First-principles data

When NaLiGeTeO6 (space group R3) (-2% biaxial strain in the (0001) plane) is calculated with r2SCAN, the electron effective mass m* is 0.52 m₀. When Cu3ZnAl2 (space group P4/mmm) is calculated with LDA (remark: doubtful: it includes the strain energy of another functional's geometry), the energy difference ΔE with respect to the Immm phase is 4.14 meV atom⁻¹. When CsMn₄O₅F (space group P-4m2) is calculated with r2SCAN, the largest single-site spin moment (m_max) is 4.080 μB. We ran LDA on HfMnC (space group P-62m) ((0001)-plane biaxial strain: -0.8%) and found that its D(E) averaged from about 0.2 eV below to about 0.2 eV above E_F is 0.558 states/eV per atom. We ran r2SCAN on ordered Ta₀.₅Nb₀.₅CoSi₂ (space group P-4m2) and found that its cell volume per atom is 13 Å³ per atom. We ran mBEEF on ordered Sn₀.₅Ge₀.₅Se₀.₅Te₀.₅ (space group R3m) ((10-10)-plane biaxial strain: +2%) and found that its cell volume per atom is 28 Å³ per atom. When RuP (space group Immm) is calculated with LDA, the D(E) averaged from about 0.2 eV below to about 0.2 eV above E_F is 0.441 states/eV per atom and the ⟨v_F⟩ is 5.191 10⁵ m/s. We ran HSE06+D3(BJ) on C₇H₅Br₂NO₂ (space group P-1) (-3% strain applied along the [001] axis) and found that its cell volume per atom is 12 Å³ per atom. Experimentally, unstrained C7H5Br2NO2 (P-1) has a volume of 12.35 Å³/atom (293 K, diffraction).